First-principles data

Q: What does LDA give for MgMoF6 (R-3)?
A: The magnetic moment is 0.25 μB/atom.

Task: estimate the GFN1-xTB (tight binding) result for ordered Zn0.5Cd0.5Ga2O4 (C2/m) (+1.2% shear strain between [001] and [010]).
Answer: E_strain 0.110 meV/atom and shear stress τ 0.256 GPa

Task: estimate the HSE06 result for ordered VCoSi0.25Ge0.75 (P-43m).
Answer: volumetric mass density 7.163 g cm⁻³, mean nearest-neighbour distance 2.336 Å, lattice constant a 5.416 Å, average bond length from Ge to its 4 closest atoms 2.355 Å and average bond length from Si to its 4 closest atoms 2.317 Å

In the lab, unstrained ZrO2 (monoclinic, P21/c) shows a smallest direct gap of 5.3 eV (electron energy loss spectroscopy).
Task: estimate the PBEsol0 result for monoclinic zirconia (P2_1/c) (-3.6% uniaxial strain along [010], other dimensions held).
Answer: calculated direct gap Eg,dir 6.430 eV

Q: What does PBEsol+D3(BJ)-ATM+SOC give for Na4Au2PAs (Amm2)?
A: The lowest optical phonon frequency at Γ (imaginary shown as negative) is 56.22 1/cm.

Q: What does r2SCAN give for Zr3CoPtNiAl3 (P-6)?
A: The lattice constant a is 7.028 Å, the c lattice constant is 3.442 Å, the volumetric mass density is 7.526 g cm⁻³ and the mean nearest-neighbour distance is 2.563 Å.

Q: What does WC give for SrCa2P2 (P-3m1)?
A: The conduction-band effective mass is 0.71 mₑ.

Q: What does PBEsol give for HfVGe (P4/nmm)?
A: The ρλ product along [001] is 32.43 10⁻¹⁶ Ω m².

Task: estimate the PBEsol result for ordered In1.5Al0.5P (Ibam) (on the lattice of Na3AlP2) (remark: without LO-TO splitting).
Answer: highest-frequency Γ mode without LO–TO splitting 396 1/cm

Q: What does HSE06 give for BaAg2SiSe3S (Cm)?
A: The volumetric mass density is 5.248 g cm⁻³, the mean nearest-neighbour distance is 2.457 Å, the lattice constant a is 8.373 Å, the b is 9.963 Å, the c lattice constant is 6.424 Å and the lattice parameter β (conventional cell) is 129.9 deg.

Task: estimate the HSE06 result for PrNiC2 (Amm2).
Answer: D(E) averaged from about 0.2 eV below to about 0.2 eV above EF 0.271 states/eV per atom, spin polarization ratio near the Fermi energy -0.56 % and maximum local spin moment 1.982 Bohr magnetons

Task: estimate the PET-OMAD-S (machine-learned potential) result for ZrAuIn (P6_3/mmc).
Answer: lowest optical phonon frequency at Γ (imaginary shown as negative) 47.63 1/cm